Calculated properties

PBEsol gives Al₂SSe₂ (I4₁md) (-1.2% uniaxial deformation along [110]) a hole mass (harmonic mean over directions) of 0.578 m_e, an energy relative to the unstrained cell of 0.099 meV/atom and a uniaxial stress, positive in tension of -0.079 GPa.

PBEsol predicts that In5Te6 (C2/m) (-4.5% biaxial strain in the (010) plane) has a volume of 28.4 Å³/atom.

HSE06@PBE gives Li₂SiO₃ (Cmc2₁) a calculated smallest direct gap of 7.408 eV.

r2SCAN predicts that WC-type RuB (-0.8% uniaxial deformation along [112̄0]) has a mean transverse strain of 0.180 %.

rSCAN gives C49 ZrSi₂ (under 10 GPa pressure) a calculated band gap of 0.00 eV. Measurements on ZrSi2 (Cmcm) at ambient pressure find a band gap of 0 eV (metallic, no gap).

TASK gives NaMnAs (P4/nmm) (remark: not the ground state) a density of states within about 0.2 eV of the Fermi level of 0.384 states/eV per atom, a spin polarisation near the Fermi level of -37.95 % and a largest spin moment on one atom of 3.896 μB. As measured, it has an ordered moment of 4.01 μB (for Mn, at 14 K, by neutron diffraction).

LDA predicts that TaW₃Co₈ (P4̄m2) has a calculated band gap of 0.00 eV.

HSE06+D3(BJ) gives C₁₂H₁₂N₂Te₂ (P1̄) (+1.2% uniaxial deformation along [001]) a calculated smallest direct gap of 2.142 eV.

vdW-DF-C09 gives RbVCl₆ (C2/m) (remark: doubtful) a hole mass (harmonic mean over directions) of 1.017 m_e.

PBEsol predicts that Co₃Sn₂Pd₂Ni (P4̄m2) has a calculated band gap of 0.00 eV.

r2SCAN predicts that Cd₂OSe (P4/nmm) has a volume of 19.0 Å³/atom.

r2SCAN gives Ti₃Pt₃Ge₂Si (Imm2) a longest distance from Pt to its first shell of neighbours of 2.612 Å.

PBEsol predicts that MnFeRhGe (F4̄3m) has a net moment of 1.01 μB/atom.

PBEsol predicts that HfTa₂VC₃ (R3m) has a density of states within about 0.2 eV of the Fermi level of 0.619 states/eV per atom.

HSE06 gives LaPd₂ (Fd3̄m) (in the YbPd₂ lattice) a calculated band gap of 0.00 eV.

r2SCAN gives Ti₂Pt₂SiGe (P2₁/m) (under 8 GPa pressure) a calculated band gap of 0.00 eV.